ScTiH4 in R-3m, point defect Sc_Ti[0], 24-atom simulation cell by DFT-PBEsol → average outward displacement of the defect's nearest neighbors 0.079 angstrom, maximum host-atom displacement Δr_max 0.080 angstrom
MgZnSiGeO6 in R3 by DFT (LDA) (remark: doubtful: it includes the strain energy of another functional's geometry) → E_form -2.51 eV atom⁻¹
CuPt-ordered Ga2PAs in R3m, (11-20) surface, 4.0 Å film by HSE06@PBE → electron affinity 3.39 eV
Cd5ZnSeTe5 in P3m1, point defect Sb_Te (site 4 of 5), site fraction 1/15 by DFT-r2SCAN (remark: doubtful: the moment doesn't fit the electron count, so bands are partly filled on this k-mesh) → M_tot per cell 0.556 μB, max. atomic spin moment ms 0.110 μB
WMo2S6, isolated sheet by HSEsol → IP 6.32 eV
BiSbTe3 in P21/m by r2SCAN+D3(BJ) → volume 34.0 Å^3/atom
BaHCl (100) surface in P4/nmm, t_film = 11.1 Å by PBE+D3 → IP 4.75 eV
NaBiTe2 (11-20) surface in R3m, t_film = 5.2 Å by DFT-r2SCAN → IP 5.45 eV
sinoite (Si2N2O), (010) facet, t_film = 11.1 Å by vdW-DF-cx (remark: doubtful: it includes the strain energy of another functional's geometry) → surface energy 2.36 J m⁻²
rutile TiO2 in P42/mnm by DFT-PBE → computed lowest direct band-gap energy E_dir 1.884 eV; vs lab value: smallest direct gap 3.2 eV (rutile)
Nb2CO in R-3m, (10-10) surface, 5.5 Å film by MACE-MPA-0 (machine-learned potential) → surface energy 1.95 J m⁻²
Li2CdSiGe2 in R3m, point defect Zn_Li (site 2 of 2), site fraction 1/8 by DFT-PBEsol → substitutional energy 1.13 eV
ordered Ga0.8Al0.2As (11-20) surface in Cm, t_film = 6.0 Å by DFT-r2SCAN → IP 5.34 eV
HfZrNbN3 in C2, point defect C_N (site 1 of 3), site fraction 1/15 by MACE-MPA-0 (machine-learned potential) → substitutional energy 1.06 eV
W2Si3Ge in Amm2 by PET-MAD-S 1.6 (machine-learned potential) → Voigt–Reuss–Hill shear modulus 163.0 GPa, E_VRH 381.6 GPa, νH 0.171, longitudinal wave velocity of the polycrystalline aggregate 6.237 km/s, S-wave velocity of the polycrystalline material 3.930 km/s, elastic Debye temperature θD 537.5 K
Bi2O2Se in I4/mmm by DFT-PBEsol → unit-cell edge length a 3.877 angstrom, lattice parameter c 12.15 angstrom; vs lab value: a = 3.891, c = 12.21 Å (quoted from Boller 1973)
Zr5TiN6 in Pmmm by DFT-PBEsol → D(E) averaged from about 0.4 eV below to about 0.4 eV above EF 0.348 states/eV per atom
Cd2ZnSe2Te in Cm, neutral Se vacancy (next to 2 Cd and 2 Zn), 36-atom cell by DFT-HSE06 → computed largest eigenvalue gap in the neighborhood of the Fermi level 2.051 eV, computed electronic gap between occupied and empty levels 2.051 eV
half-Heusler ScPdSb (110) surface, t_film = 6.7 Å by DFT-PBEsol → mean nearest-neighbor separation 2.661 angstrom, film thickness t from the outermost nuclear positions 4.755 angstrom, shortest nearest-neighbor distance 2.582 angstrom
rock salt PbTe (110) surface in Fm-3m, t_film = 13.7 Å by HSE06@PBE → electron affinity 3.77 eV; vs lab value: PbTe (Fm-3m): electron affinity 4.6 eV
AuAg9InBi in Amm2 by PW91 → D(E) averaged from about 0.4 eV below to about 0.4 eV above EF 0.282 states/eV per atom
AuIn2 in Fm-3m by DFT-PBEsol → D(E) averaged from about 0.4 eV below to about 0.4 eV above EF 0.340 states/eV per atom
NbAsO5 in P4/nmm, point defect Mo_As, site fraction 1/4 by DFT-r2SCAN → M_tot per cell 1 μB, max. atomic spin moment ms 0.522 μB
SnSi2Ge3 in P3m1 by SevenNet-l3i5 (machine-learned potential) → volume 24.2 Å^3/atom